Zn4SSeTe2 (Cm), +1.5% uniaxial strain along [010]
functional: PET-OMat-S (machine-learned potential)
remark: without LO-TO splitting
highest-frequency Γ mode without LO–TO splitting: 277 cm⁻¹

CoAl$_{4}$ (R$\bar{3}$m)
functional: GGA-PBEsol
remark: without LO-TO splitting
highest-frequency Γ mode without LO–TO splitting: 355 cm⁻¹

Ga$_{2}$AlP$_{2}$As (Cm), -0.8% strain applied along the [100] axis
functional: r²SCAN
remark: without LO-TO splitting
highest-frequency Γ mode without LO–TO splitting: 440 cm⁻¹

α-zinc diphosphide (P4$_{3}$2$_{1}$2), +3% biaxial strain in (001), no Poisson relaxation
functional: GGA-PBEsol
remark: without LO-TO splitting
highest-frequency Γ mode without LO–TO splitting: 452 cm⁻¹

Cs3BrI2 (P-3m1)
functional: r²SCAN
remark: without LO-TO splitting
highest-frequency Γ mode without LO–TO splitting: 84 cm⁻¹

Ge3Sn (P3m1)
functional: GGA-PBEsol
remark: without LO-TO splitting
highest-frequency Γ mode without LO–TO splitting: 267 cm⁻¹

HfSnS2Te2 (P-3m1)
functional: r2SCAN+rVV10
remark: without LO-TO splitting
highest-frequency Γ mode without LO–TO splitting: 320 cm⁻¹

PdNiGe (P4/nmm), +0.5% strain applied along the [110] axis
functional: r²SCAN
remark: without LO-TO splitting
highest-frequency Γ mode without LO–TO splitting: 291 cm⁻¹

Pb$_{6}$HgS$_{6}$Se (R3m)
functional: PET-OMat-S (machine-learned potential)
remark: doubtful: it relaxed to a cell whose proportions differ from the given one's by over 8%; without LO-TO splitting
highest-frequency Γ mode without LO–TO splitting: 227 cm⁻¹

SnPtS2Se2 (P-3m1), +1% biaxial strain in the (0001) plane
functional: r2SCAN+D3(BJ)
remark: without LO-TO splitting
highest-frequency Γ mode without LO–TO splitting: 336 cm⁻¹

InSnSb (P3m1), +1.5% strain applied along the [0001] axis
functional: SevenNet-0 (machine-learned potential)
remark: without LO-TO splitting
highest-frequency Γ mode without LO–TO splitting: 103 cm⁻¹

Rb2VI3F (Immm), on the lattice of K2VI3F
functional: PET-OMat-S (machine-learned potential)
remark: without LO-TO splitting
highest-frequency Γ mode without LO–TO splitting: 350 cm⁻¹

K$_{3}$RbGe$_{2}$As$_{4}$ (Cm), +2% uniaxial deformation along [100], cell otherwise fixed
functional: GGA-PBEsol
remark: without LO-TO splitting
highest-frequency Γ mode without LO–TO splitting: 267 cm⁻¹

zinc-blende BeSe (F-43m)
functional: SevenNet-l3i5 (machine-learned potential)
remark: without LO-TO splitting
highest-frequency Γ mode without LO–TO splitting: 474 cm⁻¹
measured: BeSe (F-43m): highest zone-centre phonon 501 cm⁻¹ (film, Raman scattering)

C16 Zr$_{2}$Ni
functional: HSE
remark: without LO-TO splitting
highest-frequency Γ mode without LO–TO splitting: 205 cm⁻¹

AgF₆Fr₂Ga (Fm3̄m, No. 225)
functional: GGA-PBEsol
remark: without LO-TO splitting
highest-frequency Γ mode without LO–TO splitting: 482 cm⁻¹